mBJ predicts that Ruddlesden-Popper strontium orthostannate (I4/mmm, No. 139) (under an applied pressure of 3 GPa) has an onset of strong absorption (10 per μm) of 5.914 eV, a reflectance at 589 nm of 8.088 %, a refractive index at 589 nm of 1.795, an extinction coefficient at 589 nm of 0.000, a refractive index at 193 nm of 2.181 and an extinction coefficient at 193 nm of 0.233.

DFT (PBEsol) gives Co<sub>2</sub>Ga<sub>2</sub>La (P4/nmm, No. 129) a volume of 16.6 Å³ per atom.

r2SCAN+rVV10 gives Fe6IrSi (R-3m) (on the lattice of Fe6IrGa) a magnetic moment of 2.16 μB per atom.

rigid-ion Morse (force field) gives ordered Zr<sub>0.5</sub>Ti<sub>0.5</sub>O<sub>2</sub> (P2<sub>1</sub>, No. 4) (shear strain of +1.12% between the [010] and [001] directions) (remark: doubtful) an energy relative to the unstrained cell of 0.523 meV/atom and a shear stress of 1.399 GPa.

OFR2 predicts that Fe<sub>5</sub>Si (P-62m, No. 189) ((0001) biaxial strain, ε = -0.5%) has a magnetic moment of 0.81 μB per atom.

PET-OMat-S (machine-learned potential) gives BiVO3 (R3c) a shear modulus (Hill average) of 42.27 GPa, a Young's modulus (Hill average) of 113.2 GPa, an elastic constant C11 of 210.5 GPa, an elastic constant C12 of 129.3 GPa, an elastic constant C13 of 69.80 GPa and an elastic constant C33 of 143.2 GPa.

MACE-MPA-0 (machine-learned potential) predicts that InAl3BAs5 (Cm) has a formation energy of -0.21 eV per atom.

r2SCAN+D3(BJ) predicts that GaCl3 (P-1) (at 8 GPa) has a density of 3.707 g/cm³, a mean distance to the nearest neighbour of 2.142 Å, a shortest distance from Ga to its first shell of neighbours of 2.096 Å, a longest distance from Ga to its first shell of neighbours of 2.464 Å and a change in volume of -30.79 %. In experiments on GaCl3 (triclinic, P-1) at ambient pressure, the density is 2.47 g/cm³.

evGW0@r2SCAN predicts that digallium pentatelluride (Ga<sub>2</sub>Te<sub>5</sub>) (I4/m, No. 87) (uniaxial [100] strain of +1%) has a calculated band gap of 1.83 eV. Experiment gives Ga2Te5 (I4/m) a smallest direct gap of 1.36 eV (film, optical absorption corrected for scattering).

r2SCAN+D3(BJ) gives C<sub>6</sub>H<sub>4</sub>Br<sub>2</sub>O<sub>2</sub>Se (Pc, No. 7) (under an applied pressure of 2 GPa) a volume of 12.3 Å³ per atom. When C6H4Br2O2Se (Pc) at ambient pressure is measured, the volume is 13.96 Å³/atom (120 K, diffraction).

r2SCAN+rVV10 gives NiSb4Te7 (P-3m1) (at 8 GPa) a lattice constant a of 4.000 Å, a lattice constant c of 22.45 Å, a density of 7.680 g/cm³, a mean distance to the nearest neighbour of 2.863 Å, a shortest distance from Te to its first shell of neighbours of 2.637 Å and a longest distance from Te to its first shell of neighbours of 3.047 Å.

r2SCAN meta-GGA gives Ta6Zr6PdPt3 (R3) a density of 12.98 g/cm³, a mean distance to the nearest neighbour of 2.717 Å, a lattice constant a of 7.495 Å, a lattice constant c of 18.35 Å and a mean distance from the Zr site to its 14 nearest neighbours of 3.084 Å.